Simulation summary

r2SCAN meta-GGA gives Ba2Se3 (110) in I41md, No. 109 (10.7 Å film) a surface energy σ of 0.4 J/m².

MVS predicts that a 2D sheet of MnCoSe2 in P-4m2, No. 115 (1 layer) has a DOS near EF (about ±0.2 eV) of 0.671 states/eV per atom, a degree of spin polarisation around EF of -21.38 % and a largest on-site spin moment of 3.886 Bohr magnetons.

r2SCAN meta-GGA predicts that the (11-20) surface of Rh2Co5 in R-3m (5.1 Å film) has a magnetic moment of 1.6 μB per atom.

DFT-LDA gives the neutral O vacancy (VO) (next to 1 Hf) in La4HfZrO10 in Amm2, No. 38 (48-atom cell, from the pure elements) (remark: doubtful: it includes the strain energy of another functional's geometry) a ΔEf of 7.0 eV.

r2SCAN meta-GGA predicts that NiBiSe in P213 has an a of 6.219 Å, a crystallographic density Dx of 9.572 g/cm3, a mean nearest-neighbour (NN) spacing of 2.545 Å and a shortest nearest-neighbor distance of 2.486 Å. When it is measured, a = 6.214 Å.

DFT-LDA gives the (100) surface of Pb2SnS3 in Immm (8.3 Å film) a surface energy σ of 0.5 J/m².

HSE06 hybrid DFT gives V6NiP in P3, No. 143 (remark: doubtful: it includes the strain energy of another functional's geometry) a heat of formation of -0.4 eV atom⁻¹.

r2SCAN meta-GGA gives VSnO4 (110) in I41md, No. 109 (6.9 Å film) an E_vac − EF of 5.5 eV.

GGA-PBEsol predicts that F substituting for O in HfZr3O in R-3m (1 in 7) has a ΔE_sub of 2.2 eV.

PET-MAD-S 1.6 (machine-learned potential) predicts that a neutral Al antisite on the vanadium site (Al_V) in V2AlN in P63/mmc, No. 194 (32-atom cell, from the pure elements) has a ΔEf of 1.0 eV.

mBEEF predicts that In replacing Al (InAl) in LaAg3Al2 in P6/mmm, No. 191 (1 in 12) (remark: doubtful: it includes the strain energy of another functional's geometry) has a ΔE_sub of 0.3 eV.

r²SCAN+rVV10 predicts that FeCuO3 in R-3, No. 148 (remark: not the ground state) has a largest on-site spin moment of 1.875 Bohr magnetons.